Computed values

[HSE12s] ZrSSe (space group P3m1, no. 156), neutral antisite S on the Se sublattice (site 1 of 4), calculated in a cell of 36 atoms: computed largest energy gap near the Fermi level = 0.924 eV, computed HOMO-LUMO energy gap ΔE_HL = 0.924 eV; vs experimental value: undoped ZrSSe (alloy, P-3m1): band gap = 1.32 eV (optical absorption)
[BEEF-vdW] Ge4C (space group C2/m), (110) surface, 7.2 Å film: average DOS within approximately ±0.2 eV of the Fermi level = 0.202 states/eV per atom
[optB88-vdW] TlKS (space group Pnma, no. 62) (remark: doubtful: it relaxed to a cell whose proportions differ from the given one's by over 8%): V/N = 30.1 A^3/atom
[optB88-vdW] M'-YTaO4 (space group P2/c): computed largest energy gap near the Fermi level = 4.067 eV, computed HOMO-LUMO energy gap ΔE_HL = 4.067 eV; vs experimental value: optical gap = 5.1 eV (at an unstated temperature, from absorption and luminescence, on a powder)
[DFT (r2SCAN)] Ni2AuIn2 (space group P4/mbm, no. 127), (100)-oriented surface, 3.4 Å thick: average nearest-neighbour interatomic distance = 2.535 angstrom, film thickness measured between the outermost atomic centers = 1.952 angstrom, minimum nearest-neighbour distance = 2.325 angstrom
[DFT (PBEsol)] Mg4LaY (space group F-43m, no. 216), substitutional Li on the Mg site, 1 out of 32: average DOS within approximately ±0.4 eV of the Fermi level = 1.046 states/eV per atom
[DFT (r2SCAN)] VTlF2 (space group R-3m, no. 166): heat of formation = -2.10 eV per atom
[DFT (r2SCAN)] Sc3GaO (space group Cmcm, no. 63), (110)-oriented surface, 12.7 Å thick: average nearest-neighbour interatomic distance = 2.309 angstrom, film thickness measured between the outermost atomic centers = 11.80 angstrom, minimum nearest-neighbour distance = 2.082 angstrom
[HSE12s] NaLi4NBr2 (space group R-3m), (11-20) surface, 3.8 Å film: computed direct gap E_g,dir = 2.099 eV
[N12] IrRu3Pt2Ni2Si8 (space group Cm): V/N = 13.0 A^3/atom
[r2SCAN+SOC] Ti4InGa (space group C2/m): V/N = 17.2 A^3/atom
[rev-vdW-DF2] Sb2SSeTe (space group Pm, no. 6): V/N = 28.1 A^3/atom